Computed values

Eu1 O6 Ta1 Ti1 [Cm] by DFT (r2SCAN) => formation energy per atom -3.27 eV per atom
Ga2 La1 Zn2 [P4/nmm] by DFT (r2SCAN) => formation energy per atom -0.57 eV per atom
Ir1 Pt1 Si1 [F-43m] by DFT-PBE => formation energy per atom -0.67 eV per atom
nickel monoboride (NiB) [Pnma] by DFT-PBE => formation energy per atom -0.24 eV per atom [observed: NiB (orthorhombic, Cmcm): formation enthalpy -46.4 kJ/mol (298 K)]
O5 Sr3 Ti1 [P4/mmm] by DFT (r2SCAN) => formation energy per atom -3.25 eV per atom
Cl2 K1 O1 Sc1 [P4/mmm] by DFT (r2SCAN) => formation energy per atom -2.61 eV per atom
cadmium indium selenide (CdIn2Se4) [I-42m] by r2SCAN+rVV10 => formation energy per atom -0.71 eV per atom
Ag1 Au1 Hg2 O4 [P-1] by vdW-DF3-opt2 => formation energy per atom -0.31 eV per atom
Nd1 Si2 Tc2 [I4/mmm], spin polarization neglected by DFT (r2SCAN) => formation energy per atom -0.63 eV per atom
H1 N4 Na1 P2 [P1] by hybrid DFT (HSE06) => formation energy per atom -0.56 eV per atom
CoO2 [Pnma] by DFT (r2SCAN) => formation energy per atom -1.10 eV per atom
BiAl4Se5 [P1] by r2SCAN+rVV10 => formation energy per atom -0.79 eV per atom
Cd1 Fe1 O3 [P-1] by r2SCAN+U => formation energy per atom -1.31 eV per atom
Ga2 Se1 Te2 [Cc] by DFT-PBE => formation energy per atom -0.39 eV per atom
CsAlTe2 [I4/mcm] by DFT (r2SCAN) => formation energy per atom -0.98 eV per atom
Sb1 Se2 Tl1 [Amm2] by r2SCAN+rVV10 => formation energy per atom -0.34 eV per atom
thallium(I) metaborate (TlBO2) [R3] by DFT (r2SCAN) => formation energy per atom -1.94 eV per atom
Ag1 K3 [Fm-3m] by DFT (r2SCAN) => formation energy per atom 0.17 eV per atom
Al3 O6 V1 [R3] by DFT-PBE => formation energy per atom -2.73 eV per atom
O6 Ra1 Ru2 [Fd-3m] by DFT (r2SCAN) => formation energy per atom -1.59 eV per atom
Li2CdCl4 [P21/m] by r2SCAN+rVV10 => formation energy per atom -1.79 eV per atom
As2 Ge2 Zn1 [I41/amd] by DFT (r2SCAN) => formation energy per atom -0.15 eV per atom
B4 Nb1 Ta2 [Immm] by DFT-PBE => formation energy per atom -0.80 eV per atom
Pb1 Pd1 Tl2 [I4/mcm] by r2SCAN+rVV10 => formation energy per atom -0.12 eV per atom
rubidium polyphosphate (RbPO3) [Pnma] by hybrid DFT (HSE06) => formation energy per atom -2.35 eV per atom [observed: RbPO3 (P21/c): formation enthalpy -1237 kJ/mol, or -2.565 eV/atom (298.15 K, National Bureau of Standards evaluation of decomposition pressures)]
Ba2 Na2 O1 Te2 [I4/mmm] by r2SCAN+rVV10 => formation energy per atom -1.89 eV per atom
B1 Cl1 H4 Na2 O4 [P4/nmm] by r2SCAN+rVV10 => formation energy per atom -1.74 eV per atom
Cs2CaEuCl6 [Fm-3m] by r2SCAN+rVV10 => formation energy per atom -2.66 eV per atom
Rh2 Sc1 Si2 [I4/mmm] by DFT (r2SCAN) => formation energy per atom -1.09 eV per atom
Hg9O8Cl2 [P-1] by r2SCAN+rVV10 => formation energy per atom -0.49 eV per atom
Ba2 Mn2 O8 Ra1 [R-3m] by DFT-PBEsol => formation energy per atom -2.36 eV per atom
Fe1 H1 In2 O5 [P3m1] by DFT (r2SCAN) => formation energy per atom -1.65 eV per atom